{"compound": "Ga4SSe3", "space_group": "Cm", "method": "PBE+D3(BJ)", "theoretical band-gap energy [eV]": 0.97}
{"compound": "MoWSe4", "space_group": "P-6m2", "system": "at a (0001) biaxial strain of -1.6%", "method": "PBE+D3(BJ)", "lattice constant a [Å]": 3.227, "lattice parameter c [Å]": 12.83}
{"compound": "NiPt3Fe2", "space_group": "P2/m", "method": "EAM (force field)", "lowest ω_opt(Γ) (< 0 if imaginary) [1/cm]": 51.11}
{"compound": "Mo2W2Nb", "space_group": "I4mm", "method": "DFT (LDA)", "average DOS within approximately ±0.4 eV of the Fermi level [states/eV per atom]": 0.462}
{"compound": "CuNiCo", "space_group": "P3m1", "system": "neutral Ni vacancy (VNi), 27 atoms per supercell", "method": "DFT (PBE)", "average outward relaxation of the first-neighbor shell around the defect [Å]": -0.027, "largest host-atom relaxation distance [Å]": 0.044}
{"compound": "Mg2Zn3O5", "space_group": "R-3m", "system": "Ag substituting for Mg, 1 in 8", "method": "DFT (r2SCAN)", "net spin magnetisation per cell [μB]": 1, "maximum atom-resolved spin moment [μB]": 0.371}
{"compound": "ScCrO3 (scandium chromite)", "space_group": "R3c", "system": "neutral antisite Sc on the Cr sublattice (ScCr), 40 atoms per supercell", "method": "DFT (LDA)", "theoretical widest band gap in the vicinity of the Fermi level [eV]": 1.194, "theoretical occupied-unoccupied gap [eV]": 1.194}
{"compound": "AlGaSb2", "space_group": "Pmc21", "method": "HSE06@PBE", "theoretical band-gap energy [eV]": 1.04}
{"compound": "InAlPAs", "space_group": "P3m1", "system": "neutral In vacancy, 36-atom cell", "method": "HSE06+D3(BJ)", "remark": "doubtful", "net spin magnetisation per cell [μB]": 1}
{"compound": "Ga2TaScAs2(110) surface", "space_group": "F222", "system": "8.8 Å thick", "method": "PET-OMat-S (machine-learned potential)", "surface energy σ [J m⁻²]": 0.51}
{"compound": "hcp metallic silver", "space_group": "P63/mmc", "system": "neutral B interstitial defect (B_i), 36-atom simulation cell, -0.75% equibiaxial strain parallel to (0001)", "method": "DFT (PBE)", "largest host-atom relaxation distance [Å]": 0.112}
{"compound": "Ti2CN(110) surface", "space_group": "P4/mmm", "system": "8.5 Å thick", "method": "DFT (PBE)", "remark": "doubtful: it includes the strain energy of another functional's geometry", "surface energy σ [J m⁻²]": 1.33}
{"compound": "Sn3ZrS8", "space_group": "P2/m", "method": "r2SCAN+rVV10", "theoretical band-gap energy [eV]": 0.87}
{"compound": "AlTi6SiC4", "space_group": "P-6m2", "system": "neutral H interstitial defect (H_i), 48 atoms per supercell", "method": "DFT (LDA)", "average DOS within approximately ±0.4 eV of the Fermi level [states/eV per atom]": 0.315}
{"compound": "PdCdLi2", "space_group": "Fm-3m", "system": "neutral Li vacancy (VLi), 32 atoms per supercell", "method": "DFT (PBEsol)", "average DOS within approximately ±0.4 eV of the Fermi level [states/eV per atom]": 0.317}
{"compound": "ZrTe2 (zirconium(IV) telluride)", "space_group": "P-3m1", "system": "nanosheet, number of layers: 1", "method": "PBE+D3(BJ)", "average DOS within approximately ±0.2 eV of the Fermi level [states/eV per atom]": 0.343}
{"compound": "Ge2Sb2SeSTe3", "space_group": "Cm", "method": "PET-MAD-S 1.6 (machine-learned potential)", "maximum phonon frequency at Γ (simulation cell) [1/cm]": 250.1}
{"compound": "LiF (lithium fluoride)", "space_group": "Fm-3m", "system": "(110) slab, 7.2 Å thick", "method": "HSE06@PBE", "theoretical band-gap energy [eV]": 8.01, "lab value": "bulk LiF (Fm-3m): band gap = 13.6 eV (direct, at zone centre)"}
{"compound": "Ga2ScYO6", "space_group": "R3", "method": "DFT (r2SCAN)", "average electron effective mass [m_0]": 0.42}
{"compound": "EuGe2-type strontium digermanide", "method": "DFT (r2SCAN)", "lattice constant a [Å]": 4.131, "lattice parameter c [Å]": 5.146, "crystallographic density Dx [g/cm³]": 5.085, "average distance from each atom to its closest neighbor [Å]": 2.774, "shortest interatomic distance [Å]": 2.577, "lab value": "a = 4.104, c = 5.165 Å (diffraction)"}
{"compound": "BiLi(110) surface", "space_group": "P4/mmm", "system": "7.1 Å thick", "method": "r2SCAN+D3(BJ)", "remark": "doubtful: it includes the strain energy of another functional's geometry", "surface energy σ [J m⁻²]": 0.59}
{"compound": "Hg2Cd4SeSTe4", "space_group": "C2", "method": "PET-MAD-S 1.6 (machine-learned potential)", "atomic volume [Å³ per atom]": 32.6}
{"compound": "2H-tungsten(IV) selenide", "space_group": "P63/mmc", "system": "Sb-for-W substitution (SbW), 1 out of 8", "method": "DFT (LDA)", "theoretical occupied-unoccupied gap [eV]": 0.000}
{"compound": "BP (boron monophosphide)", "system": "nanosheet", "method": "hybrid DFT (HSE06)", "E_vac − E_CBM [eV]": 4.07}
{"compound": "brucite MgH2O2", "space_group": "P-3m1", "system": "nanosheet, number of layers: 1", "method": "PBE0@PBE", "theoretical smallest valence-to-conduction band gap at the same k-point [eV]": 5.638}
{"compound": "Ga3In3AsP4Sb", "space_group": "Pm", "method": "DFT (PBE)", "atomic volume [Å³ per atom]": 25.5}
{"compound": "HgCdSeTe(11-20) surface", "space_group": "P3m1", "system": "11.4 Å thick", "method": "PBE+D3", "VBM depth below vacuum [eV]": 5.25}
{"compound": "GeSi3(100) surface", "space_group": "C2", "system": "10.1 Å film with H-terminated surfaces", "method": "DFT (r2SCAN)", "VBM depth below vacuum [eV]": 4.37}
{"compound": "monoclinic GaInO3(001) surface", "space_group": "C2/m", "system": "11.8 Å thick", "method": "DFT (PBEsol)", "surface energy σ [J m⁻²]": 1.43}
{"compound": "AuPd", "system": "slab model of the (110) surface, thickness ≈ 10 Å, indexed as {100} in the underlying cubic cell, Ag substituted for the outermost Au", "method": "r2SCAN+SOC", "electron work function [eV]": 4.75}
{"compound": "Al2ScN3", "space_group": "Cc", "method": "vdW-DF-cx", "hole effective mass mh* harmonically averaged over directions [m_0]": 0.779}
{"compound": "Cd3S2Se", "space_group": "P3m1", "system": "neutral Se vacancy (VSe), 24-atom supercell, referenced to the pure elements", "method": "DFT (PBE)", "E_f [eV]": 2.62}